{"formula": "iron nickel nitride Fe2Ni2N", "sg": "P4/mmm", "case": "(001)-plane biaxial strain: +1.2%", "xc": "PBE", "volume per atom [Å³/atom]": 10.9}
{"formula": "wurtzite gallium monophosphide", "xc": "PBE+D3(BJ)", "volume per atom [Å³/atom]": 20.6, "observed": "GaP (F-43m): volume = 20.24 Å³/atom (diffraction)"}
{"formula": "Ba3HfTi2O9", "sg": "P4/mmm", "case": "at 15 GPa", "xc": "r2SCAN", "volume per atom [Å³/atom]": 12.4}
{"formula": "WMoS3Se", "sg": "P3m1", "case": "-4.5% biaxial strain in the (0001) plane", "xc": "PBE+D3(BJ)", "volume per atom [Å³/atom]": 16.6}